compound; space group; system; experimental value; method; remark; result
CuSe; P4/nmm; sheet, 4 layers; -; PBE+D3(BJ); -; energy of cleavage 0.77 J m⁻²
B1 magnesium oxide; -; (001) facet, 6.3 Å film; bulk MgO (Fm-3m): band gap 7.7 eV (approximate); HSE06@PBE; -; calculated band gap Eg 5.06 eV
hexagonal sodium bismuthide; P63/mmc; (0001) facet, 14.4 Å film; -; HSE06; -; ionization potential 3.10 eV
tetragonal lithium metaborate; -; (110) facet, 6.0 Å film; -; rSCAN; -; ionization potential 6.85 eV
Os3Sn15O14; Cm; neutral O monovacancy (site 6 of 10), 32-atom cell; -; r²SCAN+D3(BJ)-ATM; -; "calculated largest eigenvalue gap in the neighborhood of the Fermi level 1.719 eV; calculated ε(lowest unoccupied) − ε(highest occupied) 1.719 eV"
titanium dioxide-II; -; (001) facet, 4.9 Å film; -; PBE; -; "average nearest-neighbor distance ⟨dNN⟩ 1.807 angstrom; extent of the slab's atomic coordinates along the surface normal 4.014 angstrom; closest atom–atom distance 1.800 angstrom"
1T-TiTe2; P-3m1; sheet, 2 layers; -; PBEsol+D3(BJ)-ATM; -; density of electronic states g(E) within roughly 0.2 eV on either side of the Fermi level 0.477 states/eV per atom
Nb2TiMoS8; Pm; -; -; PBE; -; density of electronic states g(E) within roughly 0.4 eV on either side of the Fermi level 0.593 states/eV per atom
NaLi5Cl4Br2; C2/m; -; -; r²SCAN+D3(BJ); doubtful: it includes the strain energy of another functional's geometry; alloy formation enthalpy from the Immm parent compounds Li3Cl2Br and Na3Cl2Br 9.820 meV/atom
InGaAl2As2Sb2; Fmm2; -; -; PBEsol; -; mean nearest-neighbour (NN) distance of indium for a coordination number of 4 2.718 angstrom
rock-salt barium sulfide; -; -; volume 32.58 Å³/atom (diffraction); PBE+D3(BJ); -; average volume per atom 32.4 Å3/atom
CaGa2; P63/mmc; (10-10) surface, 11.5 Å film; -; r2SCAN; -; "average nearest-neighbor distance ⟨dNN⟩ 2.809 angstrom; extent of the slab's atomic coordinates along the surface normal 10.22 angstrom; closest atom–atom distance 2.633 angstrom"
cadmium diphosphide; I4122; -; -; LDA; -; formation enthalpy -0.09 eV atom⁻¹
In4GaSb2As3; Cm; -; -; MACE-MPA-0+D3(BJ) (machine-learned potential); -; formation enthalpy -0.13 eV atom⁻¹
HfZrCN; R3m; (11-20) facet, 4.9 Å film; -; PBEsol; -; specific surface energy 3.50 J m⁻²
AlIn3P4; P-43m; -; -; PBEsol; -; electron effective mass 0.11 mₑ
BaNCSCl; P21/m; As incorporated on the C sublattice, 12.5% As; -; HSE06@PBE; doubtful; calculated largest eigenvalue gap in the neighborhood of the Fermi level 1.903 eV
NiCu5; P2/m; (001) facet, 6.2 Å film; -; SevenNet-0 (machine-learned potential); -; specific surface energy 1.22 J m⁻²
D022-TiGa3; I4/mmm; (100) surface, 7.6 Å film; -; PBE; -; density of electronic states g(E) within roughly 0.2 eV on either side of the Fermi level 0.771 states/eV per atom
Sn3SiGe2N8; Pm; -; -; PBEsol; -; "mean nearest-neighbour (NN) distance of silicon for a coordination number of 4 1.795 angstrom; mean nearest-neighbour (NN) distance of tin for a coordination number of 4 2.028 angstrom"
Si2SnGe; P-4m2; neutral Ge monovacancy, 32-atom cell, from the pure elements; -; optB86b-vdW; doubtful: it includes the strain energy of another functional's geometry; formation energy 3.11 eV
Li2CdSiGe2; R3m; neutral Si vacancy, 24-atom cell, from the pure elements; -; RPBE; doubtful: it includes the strain energy of another functional's geometry; formation energy 0.09 eV
Cd2SSe; R3m; (11-20) facet, 4.2 Å film; -; HSE06@PBE; -; calculated band gap Eg 2.84 eV
Al3BiAsSb; P3m1; (11-20) surface, 4.3 Å film; -; r2SCAN; -; ionization potential 5.35 eV
RhIrO4; Cmmm; neutral O monovacancy (next to 2 Ir and 1 Rh), 24-atom cell; -; r2SCAN; -; density of electronic states g(E) within roughly 0.4 eV on either side of the Fermi level 0.452 states/eV per atom
Hg3Zn2CdS3Se3; P31m; (10-10) surface, 12.4 Å film; -; r²SCAN+rVV10; -; conduction band minimum below the vacuum level 4.64 eV
β-Si3N4; P63/m; neutral Si vacancy, 28-atom cell; -; PBE+D3(BJ); -; "total spin magnetic moment of the cell 3.912 μ_B; largest local spin magnetic moment μ_spin 0.816 μ_B"
Li3Ag2; P4/mmm; (110) facet, 4.5 Å film; -; PBEsol; -; calculated band gap Eg 0.00 eV
LaRhSi3; I4mm; (100) facet, 4.2 Å film; -; PBEsol; -; specific surface energy 1.43 J m⁻²
rock-salt yttrium arsenide; -; (001) facet, 5.7 Å film; -; r2SCAN; -; conduction band minimum below the vacuum level 3.88 eV
vanadium dioxide(R); -; (100) facet, 11.5 Å film; -; PBE; -; "density of electronic states g(E) within roughly 0.2 eV on either side of the Fermi level 0.459 states/eV per atom; spin polarisation of the electronic states near the Fermi level 96.50 %; largest local spin magnetic moment μ_spin 1.301 μ_B"
copper gallium sulfide; Pmn21; (100) facet, 7.5 Å film; -; PW91; -; ionization potential 5.43 eV